Calculated properties

According to DFT-r2SCAN, rock-salt lead monotelluride has an atomic volume of 34.9 A^3/atom. Experimentally, it has a volume of 33.61 Å³/atom (298 K, diffraction).